Li3PrBi2 (P-3m1): theory against experiment

Lattice constant a: calculated: PBEsol 4.641 Å | expt.: 4.667 Å (single crystal, 200 K, single-crystal X-ray diffraction)
Lattice constant c: calculated: PBEsol 7.388 Å | expt.: 7.435 Å (200 K, diffraction)
Volume: calculated: MACE-MPA-0 (machine-learned potential) 23.98 Å³/atom; PBE 24.1 Å³/atom; r2SCAN 24.02 Å³/atom; PBEsol 22.97 Å³/atom | expt.: 23.38 Å³/atom (200 K, diffraction)